Compound & Space group & System & Method & Remark & ω_max(Γ) [1/cm] & experimental value \\
\hline
orthorhombic AlPS₄ & No. 23 & - & rev-vdW-DF2 & without LO-TO splitting & 564 & - \\
tetragonal RhTi₂ & No. 139 & -3.6% biaxial strain parallel to (001), zero out-of-plane strain & HSE06 & without LO-TO splitting & 396 & - \\
hexagonal Co₃Si & No. 194 & - & GFN1-xTB (tight binding) & without LO-TO splitting & 403 & - \\
tetragonal PbSiGe₆ & No. 82 & - & GFN1-xTB (tight binding) & without LO-TO splitting & 282 & - \\
rhombohedral Sc₃N₂ & No. 166 & - & r²SCAN & without LO-TO splitting & 532 & - \\
ScCu4Al & F-43m & - & PBEsol & without LO-TO splitting & 347 & - \\
BaCa3O4 & Cmmm & - & PBEsol & without LO-TO splitting & 489 & - \\
NiAs-type AlAs & P63/mmc & - & optB88-vdW & without LO-TO splitting & 370 & AlAs (zinc blende, F-43m): highest zone-centre phonon = 363 cm⁻¹ (Raman) \\
trigonal In₂Ag₂MgSr & No. 164 & sheared by +1.5% between the [11̄00] and [0001] axes & PBEsol & without LO-TO splitting & 190 & - \\
orthorhombic In₂Au₄SbBi & No. 69 & - & HSE06 & doubtful: it relaxed to a cell whose proportions differ from the given one's by over 8%; without LO-TO splitting & 124 & - \\
tetragonal InAg₂Au & No. 119 & - & PET-OMat-S (machine-learned potential) & without LO-TO splitting & 135 & - \\
Y2Rh2Cu & Immm & - & r²SCAN & without LO-TO splitting & 222 & - \\
hexagonal Ni₆YP₄ & No. 187 & - & PBEsol & without LO-TO splitting & 382 & - \\
Zn2N & Pnnm & on the lattice of Co2N & PBEsol & without LO-TO splitting & 725 & - \\
monoclinic GaSbO₄ & No. 13 & - & MACE-MPA-0 (machine-learned potential) & without LO-TO splitting & 723 & - \\
Ta2AlC MAX phase & P63/mmc & -3% biaxial strain in the (11-20) plane & r²SCAN & without LO-TO splitting & 724 & - \\